Relaxed structures from a DFT study of Ba on Bi's site in SrBi2Ta2O9 (Cmc21)

They can include metastable forms and reference structures, such as a clean host or a free molecule. Learned potentials proposed many of the starting structures, and made any amorphous part.

A periodic cell (BaBi35O162Sr18Ta36, atomic moments summing to 0.9 μB), relaxed in r2SCAN with forces of up to 0.11 eV/Å left:
252
Lattice="12.5713 8.3291 0 12.5713 -8.3291 0 0 0 -16.6749" pbc="T T T"
Ba 4.589 1.332 -16.552
Bi 7.528 -1.235 -16.317
Bi 17.582 -1.246 -16.337
Bi 20.098 1.52 -16.33
Bi 7.448 4.236 -16.333
Bi 17.598 4.292 -16.327
O 10.446 -2.706 -15.524
O 14.664 -2.681 -15.529
O 2.203 0.093 -15.503
O 23.03 0.071 -15.52
O 10.451 2.851 -15.522
O 14.667 2.854 -15.533
O 10.864 -5.508 -15.405
O 14.342 -5.508 -15.417
O 10.857 0.053 -15.405
O 14.254 0.059 -15.408
O 10.884 5.6 -15.407
O 14.277 5.608 -15.393
O 6.309 -2.761 -15.133
O 18.768 -2.737 -15.124
O 18.866 0.048 -15.13
O 18.827 2.821 -15.134
O 6.258 -0.06 -15.033
O 6.35 2.858 -14.993
O 12.584 -7.188 -14.113
O 12.561 -1.624 -14.101
O 8.629 -1.029 -14.083
O 16.507 -1.003 -14.118
O 21.186 1.748 -14.116
O 12.575 3.918 -14.084
O 16.522 4.5 -14.141
O 8.631 4.574 -14.088
Ta 10.46 -6.931 -14.019
Ta 14.635 -6.919 -13.973
Sr 12.559 -4.146 -14.019
Ta 10.475 -1.38 -14.015
Ta 14.661 -1.366 -14.02
Sr 12.56 1.402 -13.993
Ta 10.458 4.176 -14.017
Ta 14.675 4.164 -14.011
Sr 12.566 6.937 -13.983
O 3.91 1.866 -13.887
Bi 7.528 -4.363 -13.559
Bi 5.071 -1.573 -13.588
Bi 20.086 -1.616 -13.57
Bi 7.504 1.153 -13.609
Bi 17.671 -4.487 -13.501
Bi 17.599 1.175 -13.541
O 14.644 -2.849 -12.758
O 10.475 -2.863 -12.745
O 2.092 -0.081 -12.729
O 23.044 -0.078 -12.745
O 10.454 2.692 -12.744
O 14.688 2.685 -12.746
O 10.885 -5.609 -12.63
O 14.174 -5.593 -12.616
O 10.878 -0.056 -12.625
O 14.254 -0.052 -12.627
O 10.883 5.494 -12.625
O 14.286 5.491 -12.621
O 6.318 -2.878 -12.355
O 18.823 -2.934 -12.358
O 6.251 -0.108 -12.31
O 18.863 -0.131 -12.341
O 6.342 2.617 -12.272
O 18.836 2.664 -12.349
O 16.505 -4.535 -11.476
O 21.186 -1.792 -11.367
O 8.621 -4.561 -11.343
Ta 14.632 -4.166 -11.254
O 12.575 -3.903 -11.277
O 3.95 -1.777 -11.286
O 8.626 0.967 -11.312
O 16.513 0.979 -11.34
O 12.574 1.628 -11.301
O 12.565 7.17 -11.297
Sr 12.555 -6.971 -11.194
Ta 10.46 -4.183 -11.241
Sr 12.564 -1.387 -11.214
Ta 10.456 1.369 -11.242
Ta 14.665 1.372 -11.237
Sr 12.563 4.148 -11.22
Ta 10.46 6.918 -11.243
Ta 14.681 6.915 -11.227
Bi 7.56 -1.225 -10.773
Bi 17.585 -1.215 -10.751
Bi 5.054 1.489 -10.752
Bi 20.101 1.554 -10.764
Bi 17.607 4.352 -10.768
Bi 7.547 4.306 -10.722
O 10.439 -2.702 -9.97
O 14.712 -2.7 -9.976
O 2.115 0.069 -9.954
O 23.016 0.069 -9.966
O 10.444 2.849 -9.966
O 14.689 2.851 -9.968
O 14.317 -5.496 -9.852
O 10.873 -5.503 -9.849
O 10.88 0.048 -9.845
O 14.266 0.048 -9.846
O 10.86 5.599 -9.847
O 14.254 5.595 -9.842
O 6.309 -2.691 -9.565
O 18.841 -2.692 -9.569
O 6.287 0.073 -9.557
O 18.86 0.087 -9.559
O 6.29 2.854 -9.553
O 18.839 2.863 -9.564
O 8.624 -1.007 -8.553
O 16.518 -1.003 -8.561
O 21.191 1.767 -8.561
O 8.616 4.538 -8.559
O 16.517 4.548 -8.564
O 12.576 -7.178 -8.542
Ta 10.467 -6.933 -8.461
O 12.576 -1.645 -8.541
Ta 10.47 -1.378 -8.462
Ta 14.668 -1.376 -8.46
Ta 2.112 1.395 -8.453
O 3.961 1.753 -8.528
O 12.564 3.912 -8.531
Ta 10.473 4.172 -8.459
Ta 14.671 4.175 -8.461
Sr 12.573 -4.162 -8.436
Sr 12.566 1.394 -8.443
Sr 12.567 6.949 -8.44
Bi 17.597 -4.356 -7.972
Bi 7.542 -4.349 -7.988
Bi 5.034 -1.578 -7.981
Bi 20.107 -1.571 -7.978
Bi 7.554 1.205 -7.979
Bi 17.599 1.208 -7.976
O 10.465 -2.86 -7.189
O 14.686 -2.861 -7.196
O 2.111 -0.079 -7.175
O 23.038 -0.08 -7.188
O 10.45 2.694 -7.188
O 14.685 2.691 -7.192
O 10.876 -5.612 -7.071
O 14.27 -5.609 -7.069
O 10.877 -0.059 -7.07
O 14.264 -0.06 -7.069
O 10.873 5.493 -7.067
O 14.266 5.492 -7.066
O 6.301 -2.881 -6.791
O 18.844 -2.88 -6.782
O 6.271 -0.089 -6.786
O 18.868 -0.1 -6.779
O 6.306 2.672 -6.79
O 18.845 2.677 -6.78
O 8.624 -4.56 -5.784
O 16.525 -4.542 -5.792
O 3.949 -1.786 -5.785
O 21.197 -1.768 -5.79
O 8.625 0.996 -5.791
O 16.514 0.996 -5.779
O 12.567 1.634 -5.761
Sr 12.575 -6.952 -5.658
Ta 10.471 -4.185 -5.682
Ta 14.677 -4.174 -5.684
O 12.577 -3.933 -5.75
Sr 12.563 -1.405 -5.661
Ta 10.475 1.374 -5.68
Ta 14.668 1.375 -5.684
Sr 12.569 4.153 -5.656
Ta 10.474 6.926 -5.68
Ta 14.675 6.921 -5.678
O 12.576 7.182 -5.75
Bi 7.565 -1.209 -5.201
Bi 17.606 -1.217 -5.189
Bi 5.056 1.548 -5.225
Bi 20.117 1.554 -5.197
Bi 7.553 4.338 -5.201
Bi 17.615 4.322 -5.213
O 10.464 -2.71 -4.413
O 14.684 -2.693 -4.418
O 2.129 0.064 -4.389
O 23.034 0.072 -4.406
O 10.458 2.853 -4.405
O 14.68 2.852 -4.412
O 10.875 -5.508 -4.29
O 14.291 -5.502 -4.286
O 10.871 0.055 -4.293
O 14.255 0.059 -4.293
O 10.881 5.605 -4.289
O 14.265 5.602 -4.286
O 6.317 -2.698 -4.017
O 18.866 -2.68 -4.001
O 6.278 0.088 -4.022
O 18.869 0.091 -3.998
O 6.313 2.856 -4.043
O 18.848 2.86 -4.005
O 12.58 -7.186 -2.969
O 12.557 -1.621 -2.993
O 8.626 -1.03 -3.049
O 16.512 -1.01 -2.998
O 21.196 1.757 -2.997
O 12.573 3.922 -2.965
O 16.525 4.526 -3.017
O 8.632 4.568 -3.007
Ta 10.476 -6.933 -2.898
Ta 14.68 -6.923 -2.905
Sr 12.568 -4.151 -2.882
Ta 10.467 -1.381 -2.907
Ta 14.657 -1.365 -2.91
Sr 12.555 1.4 -2.876
O 3.965 1.762 -2.927
Ta 10.473 4.181 -2.898
Ta 14.676 4.173 -2.905
Sr 12.578 6.951 -2.873
Bi 5.063 -1.592 -2.469
Bi 7.549 -4.359 -2.415
Bi 17.63 -4.304 -2.448
Bi 20.131 -1.553 -2.402
Bi 7.543 1.244 -2.407
Bi 17.59 1.208 -2.422
O 10.455 -2.857 -1.628
O 14.609 -2.83 -1.64
O 23.047 -0.083 -1.626
O 2.14 -0.038 -1.585
O 10.44 2.7 -1.627
O 14.678 2.701 -1.63
O 10.877 -5.608 -1.512
O 14.279 -5.603 -1.504
O 10.848 -0.055 -1.512
O 14.255 -0.046 -1.518
O 10.889 5.502 -1.506
O 14.291 5.506 -1.506
O 6.33 -0.161 -1.288
O 6.38 2.788 -1.289
O 6.291 -2.902 -1.232
O 18.832 -2.824 -1.21
O 18.864 -0.086 -1.222
O 18.842 2.667 -1.226
O 16.515 -4.402 -0.307
O 8.618 -4.569 -0.23
O 12.559 -3.932 -0.174
O 21.197 -1.757 -0.231
O 3.961 -1.719 -0.208
O 8.603 1.011 -0.201
O 16.509 1.008 -0.231
O 12.557 1.628 -0.201
O 12.597 7.198 -0.174
Sr 12.58 -6.944 -0.1
Ta 10.463 -4.181 -0.122
Ta 14.673 -4.146 -0.135
Sr 12.557 -1.394 -0.105
Ta 10.456 1.375 -0.119
Ta 14.663 1.375 -0.124
Sr 12.572 4.147 -0.093
Ta 10.464 6.921 -0.115
Ta 14.668 6.913 -0.109

A periodic cell (BaBi15O72Sr8Ta16, charge +1), relaxed in r2SCAN with forces of up to 0.16 eV/Å left:
112
Lattice="0 0 -11.1166 0 11.1055 -5.5583 12.5713 -2.7764 0" pbc="T T T"
O 10.457 8.424 -15.517
O 1.706 8.403 -15.414
O 6.279 8.349 -15.127
O 12.551 3.947 -14.149
O 8.612 4.545 -14.123
O 3.957 7.297 -14.114
Ta 10.479 4.189 -14.028
Ta 2.096 6.984 -14.029
Sr 12.554 6.964 -14.005
Bi 5.058 9.537 -13.597
Bi 5.047 3.991 -13.531
Bi 7.538 6.783 -13.501
O 2.011 5.527 -12.762
O 10.451 2.721 -12.748
O 1.7 2.775 -12.65
O 1.712 8.322 -12.658
O 10.538 8.279 -12.747
O 10.866 5.523 -12.643
O 6.41 2.791 -12.367
O 6.286 8.252 -12.352
O 6.248 5.508 -12.299
O 3.93 3.926 -11.439
O 8.612 6.646 -11.353
O 8.604 1.012 -11.33
O 12.54 1.651 -11.284
Ta 2.092 4.207 -11.257
O 3.946 9.289 -11.279
O 0.036 9.984 -11.32
Sr 12.566 -1.352 -11.249
Ta 10.456 1.403 -11.238
Sr 12.564 4.19 -11.23
Ta 10.458 6.949 -11.247
Ta 2.104 9.739 -11.243
Ba 4.592 1.312 -11.004
Bi 7.503 -1.285 -10.774
Bi 7.396 4.221 -10.785
Bi 4.935 7.146 -10.789
O 10.412 2.869 -9.955
O 2.102 5.668 -9.974
O 10.504 8.416 -9.966
O 2.261 0.118 -9.927
O 10.852 0.057 -9.853
O 1.731 2.843 -9.893
O 10.845 5.627 -9.865
O 1.676 8.41 -9.868
O 6.305 8.329 -9.586
O 6.271 -0.083 -9.471
O 6.011 5.435 -9.46
O 6.353 2.811 -9.425
O 0.061 1.157 -8.563
O 12.545 3.984 -8.582
O 3.921 7.339 -8.567
Ta 10.475 -1.354 -8.459
Sr 12.546 1.462 -8.487
Ta 10.455 4.214 -8.464
O 8.614 4.58 -8.483
Ta 2.058 7.01 -8.479
Sr 12.561 7.003 -8.463
O 8.634 -1.054 -8.447
Ta 2.056 1.469 -8.429
O 3.906 2.106 -8.388
Bi 7.553 1.083 -8.056
Bi 7.535 6.691 -7.966
Bi 5.038 9.45 -7.996
Bi 5.236 3.834 -7.944
O 2.195 -0.001 -7.162
O 10.514 2.729 -7.178
O 1.961 5.558 -7.204
O 10.532 8.295 -7.19
O 10.934 -0.017 -7.087
O 1.591 2.786 -7.076
O 10.902 5.549 -7.081
O 1.687 8.348 -7.089
O 6.265 5.354 -6.789
O 6.284 8.154 -6.767
O 6.237 -0.096 -6.739
O 6.38 2.582 -6.718
O 3.952 3.982 -6.187
O 8.617 6.608 -5.871
O 8.639 0.958 -5.793
O 3.95 9.372 -5.794
Ta 10.448 1.385 -5.696
Ta 2.054 4.22 -5.735
Sr 12.557 4.189 -5.682
O 0.041 4.438 -5.66
Ta 10.467 6.961 -5.696
Ta 2.088 9.731 -5.672
O 0.023 10.01 -5.695
Sr 0.003 1.396 -5.639
Bi 7.55 -1.291 -5.214
Bi 5.125 1.415 -5.199
Bi 4.998 7.048 -5.168
Bi 7.593 4.262 -5.097
O 2.161 0.087 -4.378
O 10.406 2.864 -4.417
O 2.188 5.659 -4.433
O 10.885 0.07 -4.305
O 1.899 2.864 -4.333
O 10.834 5.628 -4.313
O 6.287 0.026 -4.012
O 6.319 2.809 -4.016
O 6.279 5.608 -4.013
O 8.633 -1.043 -3.039
O 0.044 1.22 -3.007
Ta 10.481 -1.344 -2.917
Ta 2.141 1.438 -2.905
Sr 0.009 4.186 -2.897
O 4.007 1.744 -2.832
Bi 7.57 1.191 -2.371
O 2.12 0.003 -1.573
O 10.856 -0.017 -1.529
O 6.336 -0.204 -1.275

A periodic cell (BaBi15O72Sr8Ta16, charge +1), relaxed in r2SCAN with forces of up to 0.29 eV/Å left:
112
Lattice="0 0 -11.1166 0 11.1055 -5.5583 12.5713 -2.7764 0" pbc="T T T"
Bi 7.866 9.337 -16.347
O 10.469 8.42 -15.528
O 1.704 8.411 -15.379
O 6.403 8.351 -15.12
O 0.001 6.747 -14.123
O 3.954 7.352 -14.056
Ta 10.482 4.206 -13.981
O 8.624 4.538 -14.036
Ta 2.082 6.984 -13.997
Sr 12.56 6.983 -13.967
Bi 5.051 4.068 -13.571
Bi 7.6 6.728 -13.464
Bi 4.971 9.462 -13.43
O 10.565 2.731 -12.738
O 2.023 5.514 -12.735
O 10.476 8.263 -12.737
O 1.749 2.739 -12.582
O 10.883 5.536 -12.601
O 1.672 8.289 -12.605
O 6.357 2.798 -12.397
O 6.27 5.492 -12.283
O 6.285 8.2 -12.311
O 8.652 1.137 -11.488
O 3.957 4.022 -11.385
O 3.939 9.371 -11.441
O 8.611 6.637 -11.316
Sr 0.015 1.417 -11.182
Ta 10.475 1.398 -11.226
Ta 2.103 4.219 -11.217
Sr 12.559 4.171 -11.185
O 0.01 4.405 -11.245
Ta 10.444 6.946 -11.206
Ta 2.068 9.718 -11.21
O 0.015 9.961 -11.235
Ba 4.453 1.43 -11.013
O 6.386 -0.208 -10.947
Bi 7.441 4.088 -10.75
Bi 5.076 6.961 -10.797
O 10.428 2.882 -9.956
O 10.483 8.433 -9.951
O 2.167 0.102 -9.936
O 2.094 5.668 -9.926
O 10.828 0.082 -9.832
O 1.826 2.833 -9.835
O 10.836 5.621 -9.815
O 1.743 8.397 -9.814
O 6.241 5.54 -9.553
O 6.296 8.334 -9.564
O 6.348 2.761 -9.429
O 8.587 -1.093 -8.708
O 12.537 -1.577 -8.551
O 12.564 3.944 -8.504
Ta 10.469 -1.359 -8.44
Ta 2.102 1.423 -8.381
Sr 12.567 1.409 -8.424
Ta 10.456 4.182 -8.443
O 8.608 4.525 -8.427
Ta 2.089 6.963 -8.413
Sr 12.557 6.962 -8.427
O 3.953 7.311 -8.445
O 3.932 1.731 -8.304
Bi 5.069 3.887 -8.021
Bi 7.552 6.652 -8.027
Bi 4.973 9.363 -8.004
Bi 7.615 1.307 -7.798
O 2.004 -0.076 -7.163
O 10.454 2.686 -7.19
O 2.084 5.483 -7.152
O 10.478 8.263 -7.182
O 10.799 -0.05 -7.051
O 1.665 8.306 -7.05
O 1.635 2.755 -7.03
O 10.87 5.507 -7.038
O 6.289 -0.095 -6.857
O 6.333 8.199 -6.774
O 6.362 2.702 -6.686
O 6.272 5.445 -6.747
O 8.601 1.079 -5.78
O 8.613 6.696 -5.753
O 3.927 9.314 -5.816
O 12.529 1.651 -5.716
O 3.94 3.753 -5.714
Ta 10.501 6.928 -5.673
Ta 2.089 9.711 -5.656
O 0.012 9.996 -5.728
Sr 12.544 -1.385 -5.628
Ta 10.499 1.415 -5.639
Ta 2.12 4.165 -5.649
Sr 0.004 6.944 -5.633
Bi 7.538 4.318 -5.19
Bi 5.071 7.075 -5.192
Bi 7.516 -1.23 -5.105
Bi 5.008 1.556 -5.132
O 2.169 0.09 -4.385
O 10.425 2.886 -4.389
O 2.122 5.648 -4.385
O 10.853 0.074 -4.267
O 1.671 2.849 -4.266
O 10.852 5.626 -4.272
O 6.308 2.878 -4.005
O 6.289 5.622 -3.965
O 6.245 0.068 -3.942
O 8.621 -1.023 -2.987
O 0.025 1.157 -2.955
O 3.952 1.817 -2.965
Ta 10.471 -1.357 -2.876
Ta 2.086 1.427 -2.892
Sr 0.008 4.207 -2.842
Bi 7.603 1.348 -2.395
O 2.161 -0.025 -1.582
O 10.896 -0.046 -1.492
O 6.249 -0.081 -1.293

A periodic cell (BaBi15O72Sr8Ta16, charge +3), relaxed in r2SCAN with forces of up to 0.22 eV/Å left:
112
Lattice="0 0 -11.1166 0 11.1055 -5.5583 12.5713 -2.7764 0" pbc="T T T"
O 10.399 8.389 -15.482
O 1.773 8.349 -15.373
O 6.372 8.342 -15.098
O 12.52 3.941 -14.095
O 8.567 4.269 -14.054
Ta 10.545 4.189 -13.98
Ta 2.172 6.973 -13.973
O 4.007 7.279 -13.967
Sr 0.01 9.713 -13.962
Bi 4.985 4.075 -13.558
Bi 7.561 6.75 -13.587
Bi 5.045 9.587 -13.579
O 10.459 2.69 -12.663
O 1.99 5.527 -12.682
O 10.532 8.259 -12.682
O 1.685 2.731 -12.608
O 10.825 5.503 -12.589
O 1.667 8.29 -12.609
O 6.414 2.819 -12.494
O 6.234 5.541 -12.363
O 6.363 8.277 -12.404
O 3.953 3.928 -11.521
O 3.935 9.342 -11.381
O 8.596 6.626 -11.318
Sr 0.033 1.397 -11.169
Ta 10.386 1.378 -11.153
Sr 12.563 4.139 -11.184
Ta 2.084 4.175 -11.225
O 0.022 4.333 -11.201
Ta 10.447 6.927 -11.179
O 12.553 7.151 -11.194
Ta 2.092 9.69 -11.196
O 8.562 1.047 -11.045
Ba 4.618 1.357 -11.004
Bi 5.026 7.096 -10.936
Bi 7.477 4.298 -10.768
Bi 7.749 -1.255 -10.47
O 2.272 0.053 -9.868
O 10.505 2.843 -9.871
O 2.169 5.589 -9.877
O 10.404 8.384 -9.89
O 10.863 0.021 -9.814
O 1.925 2.77 -9.833
O 10.842 5.577 -9.802
O 1.73 8.342 -9.826
O 6.249 8.452 -9.727
O 6.213 5.657 -9.606
O 6.277 -0.037 -9.498
O 6.314 2.91 -9.508
O 0.009 1.142 -8.569
O 8.643 -1.095 -8.51
O 0.06 6.717 -8.483
O 3.96 7.398 -8.502
Ta 10.579 -1.39 -8.406
Ta 2.168 1.41 -8.361
Sr 0.002 4.178 -8.443
Ta 10.438 4.202 -8.41
O 8.603 4.539 -8.44
Ta 2.048 6.942 -8.418
Sr 0.032 9.71 -8.416
Bi 5.033 4.074 -8.16
Bi 7.447 1.33 -8.139
O 3.997 1.708 -8.124
Bi 7.556 6.84 -8.083
Bi 4.913 9.288 -8.118
O 1.996 -0.052 -7.088
O 10.544 2.724 -7.119
O 2.139 5.497 -7.101
O 10.556 8.244 -7.139
O 10.908 -0.054 -7.032
O 1.627 2.752 -7.045
O 10.925 5.505 -7.028
O 1.722 8.306 -7.034
O 6.24 5.513 -6.851
O 6.266 8.216 -6.857
O 6.279 2.781 -6.847
O 6.249 -0.048 -6.711
O 8.614 6.602 -5.88
O 3.985 9.448 -5.851
O 8.61 1.035 -5.823
Ta 10.427 1.381 -5.669
O 3.929 3.689 -5.744
Ta 10.472 6.946 -5.665
Sr 0.018 1.355 -5.632
Ta 2.052 4.163 -5.633
O 0.029 4.382 -5.62
Sr 0.004 6.933 -5.624
Ta 2.11 9.707 -5.63
O 0.021 9.943 -5.595
Bi 7.599 -1.308 -5.468
Bi 4.953 1.755 -5.479
Bi 7.572 4.433 -5.437
Bi 5.11 7.093 -5.259
O 2.129 0.03 -4.293
O 10.754 0.014 -4.251
O 10.424 2.777 -4.321
O 2.148 5.593 -4.316
O 10.745 5.583 -4.256
O 1.74 2.774 -4.25
O 6.366 2.859 -4.159
O 6.349 5.636 -4.094
O 6.851 0.05 -3.685
O 8.472 -1.507 -3.009
O 12.523 -1.593 -2.943
Ta 10.622 -1.383 -2.863
Ta 2.203 1.424 -2.867
Sr 12.56 1.413 -2.847
O 4.013 1.775 -2.775
Bi 7.872 2.106 -2.769
O 7.462 -0.628 -2.51
O 10.712 -0.053 -1.468
O 2.047 -0.004 -1.519

A periodic cell (BaBi15O72Sr8Ta16, charge +3), relaxed in HSE06 with forces of up to 0.30 eV/Å left:
112
Lattice="0 0 -11.1166 0 11.1055 -5.5583 12.5713 -2.7764 0" pbc="T T T"
O 10.468 8.359 -15.461
O 1.672 8.328 -15.394
O 6.278 8.384 -15.113
O 8.674 4.565 -14.159
O 3.937 7.249 -14.121
Ta 10.499 4.167 -13.993
O 0.013 6.678 -14.035
Ta 2.094 6.947 -13.973
Sr 0.008 9.726 -13.975
Bi 5.041 4.34 -13.803
Bi 7.584 6.872 -13.634
Bi 5.114 9.587 -13.541
O 10.484 2.707 -12.677
O 2.137 5.488 -12.689
O 10.473 8.284 -12.687
O 1.861 2.738 -12.6
O 10.871 5.507 -12.625
O 1.718 8.293 -12.607
O 6.367 5.526 -12.507
O 6.359 8.263 -12.353
O 5.764 2.926 -12.157
O 4.126 4.294 -11.368
O 8.618 0.97 -11.259
O 0.082 4.365 -11.275
O 8.65 6.51 -11.332
O 12.521 7.155 -11.274
Sr 0.031 1.351 -11.193
Ta 10.423 1.355 -11.211
Ta 1.967 4.173 -11.213
Sr 12.547 4.167 -11.205
Ta 10.562 6.944 -11.209
O 3.955 9.384 -11.234
Ta 2.135 9.674 -11.198
Ba 4.422 0.99 -11.028
O 5.202 3.505 -10.975
Bi 7.699 4.672 -10.85
Bi 7.56 -1.191 -10.66
Bi 5.033 7.126 -10.748
O 2.124 0.014 -9.884
O 10.911 0.032 -9.86
O 1.886 2.781 -9.879
O 10.546 2.8 -9.922
O 2.068 5.598 -9.909
O 10.874 5.575 -9.85
O 1.664 8.347 -9.85
O 10.448 8.38 -9.892
O 6.363 5.741 -9.636
O 6.288 8.459 -9.583
O 6.298 -0.015 -9.445
O 8.648 4.532 -8.644
O 3.93 7.328 -8.611
O 8.683 -0.97 -8.495
O 0.007 1.164 -8.539
O 0.008 6.71 -8.482
Ta 10.543 -1.377 -8.436
Ta 2.129 1.379 -8.367
Sr 12.57 1.401 -8.42
O 3.94 1.692 -8.38
Ta 10.486 4.165 -8.438
Ta 2.079 6.941 -8.448
Sr 0.002 9.709 -8.424
Bi 5.029 9.423 -8.024
Bi 7.618 1.079 -7.897
Bi 7.52 6.701 -7.896
Bi 4.934 3.915 -7.702
O 2.032 -0.066 -7.087
O 10.931 -0.032 -7.066
O 1.673 2.747 -7.063
O 10.481 2.717 -7.138
O 2.124 5.501 -7.143
O 10.851 5.514 -7.071
O 1.709 8.293 -7.069
O 10.451 8.28 -7.122
O 6.308 2.616 -6.8
O 6.285 5.388 -6.757
O 6.218 8.143 -6.811
O 6.355 -0.17 -6.732
O 8.663 0.964 -5.825
O 3.941 3.828 -5.82
Ta 10.49 1.353 -5.659
Sr 12.544 4.146 -5.655
O 0.033 4.41 -5.729
O 8.635 6.504 -5.712
O 3.916 9.338 -5.718
O 0.006 9.946 -5.738
Sr 0.024 1.359 -5.646
Ta 2.029 4.168 -5.647
Ta 10.469 6.91 -5.644
Ta 2.031 9.645 -5.642
Bi 7.565 -1.309 -5.248
Bi 4.97 7.18 -5.198
Bi 5.098 1.512 -5.078
Bi 7.608 4.33 -5.149
O 10.492 2.792 -4.354
O 2.004 0.008 -4.321
O 10.916 0.023 -4.297
O 1.732 2.793 -4.283
O 2.099 5.575 -4.344
O 10.917 5.57 -4.293
O 6.399 0.094 -4.037
O 6.322 5.68 -4.037
O 6.239 2.962 -3.942
O 3.968 1.599 -3.033
O 12.563 -1.602 -2.88
Ta 10.555 -1.388 -2.854
O 8.692 -0.875 -2.924
Ta 2.136 1.372 -2.894
Sr 0.003 4.171 -2.885
Bi 7.653 0.943 -2.435
O 2.142 -0.017 -1.515
O 10.909 -0.012 -1.486
O 6.36 -0.227 -1.272

A periodic cell (BaBi15O72Sr8Ta16, charge +1), relaxed in HSE06:
112
Lattice="0 0 -11.1166 0 11.1055 -5.5583 12.5713 -2.7764 0" pbc="T T T"
O 10.444 8.403 -15.49
O 1.684 8.368 -15.401
O 6.254 8.376 -15.097
O 8.648 4.586 -14.155
O 12.528 3.943 -14.104
O 3.916 7.249 -14.068
Ta 10.491 4.186 -14
Ta 2.08 6.973 -13.986
Sr 12.565 6.966 -13.974
Bi 7.553 6.857 -13.57
Bi 5.045 4.113 -13.457
Bi 5.068 9.558 -13.523
O 10.443 2.71 -12.728
O 1.97 5.522 -12.725
O 10.557 8.287 -12.727
O 1.664 2.743 -12.63
O 10.849 5.512 -12.618
O 1.676 8.309 -12.625
O 6.373 5.491 -12.367
O 6.329 2.714 -12.312
O 6.297 8.228 -12.343
O 3.88 3.942 -11.494
O 8.676 0.888 -11.368
O 8.644 6.737 -11.391
O 12.539 1.634 -11.272
O 12.551 7.17 -11.251
O 3.927 9.344 -11.299
Sr 0.013 1.385 -11.194
Ta 10.492 1.388 -11.216
Ta 2.061 4.18 -11.236
Sr 12.552 4.176 -11.2
Ta 10.52 6.973 -11.22
Ta 2.117 9.705 -11.211
Ba 4.466 1.217 -11.031
O 6.377 2.905 -10.887
Bi 7.796 4.606 -10.798
Bi 7.517 -1.205 -10.672
Bi 5.088 7.074 -10.719
O 2.139 0.059 -9.914
O 1.766 2.81 -9.872
O 10.442 2.834 -9.938
O 2.059 5.624 -9.936
O 10.792 5.599 -9.858
O 10.472 8.418 -9.934
O 10.877 0.049 -9.843
O 1.679 8.374 -9.847
O 6.394 5.669 -9.607
O 6.293 8.418 -9.558
O 6.279 -0.025 -9.435
O 0.004 1.163 -8.564
O 3.925 7.292 -8.57
O 12.544 3.959 -8.536
Sr 0.003 4.202 -8.453
O 8.618 4.507 -8.521
Ta 2.08 6.964 -8.46
Ta 10.528 -1.354 -8.438
O 8.669 -0.986 -8.442
Ta 2.089 1.417 -8.394
O 3.901 1.787 -8.399
Ta 10.472 4.177 -8.424
Sr 12.555 6.942 -8.433
Bi 5.037 9.433 -7.958
Bi 7.571 1.052 -7.917
Bi 7.527 6.673 -7.866
Bi 4.929 3.921 -7.735
O 10.5 2.71 -7.16
O 2.055 5.511 -7.173
O 10.475 8.272 -7.162
O 2.038 -0.05 -7.124
O 10.939 -0.025 -7.066
O 1.63 2.76 -7.064
O 10.858 5.522 -7.068
O 1.693 8.303 -7.075
O 6.257 2.593 -6.805
O 6.228 8.136 -6.766
O 6.31 -0.165 -6.715
O 6.243 5.409 -6.722
O 3.903 3.862 -5.876
O 8.657 0.964 -5.834
O 3.911 9.412 -5.779
Ta 10.476 1.371 -5.663
Ta 2.01 4.191 -5.659
Sr 12.545 4.179 -5.651
O 0.011 4.44 -5.71
O 8.636 6.549 -5.739
O 12.569 7.195 -5.729
Ta 2.054 9.689 -5.655
Sr 0.008 1.368 -5.64
Ta 10.464 6.942 -5.647
Bi 7.55 -1.296 -5.178
Bi 5.11 1.506 -5.062
Bi 7.569 4.31 -5.065
Bi 5.027 7.065 -5.147
O 2.1 0.055 -4.353
O 10.434 2.836 -4.392
O 2.09 5.62 -4.376
O 10.9 0.055 -4.294
O 1.73 2.826 -4.295
O 10.883 5.611 -4.294
O 6.35 0.067 -4.005
O 6.301 5.671 -3.995
O 6.281 2.89 -3.949
O 12.569 -1.633 -2.973
O 8.676 -0.954 -2.968
Ta 10.536 -1.371 -2.867
Ta 2.093 1.409 -2.888
Sr 12.565 1.425 -2.863
O 3.936 1.741 -2.896
Bi 7.685 1.001 -2.359
O 2.097 -0.004 -1.549
O 10.922 -0.037 -1.516
O 6.361 -0.237 -1.261
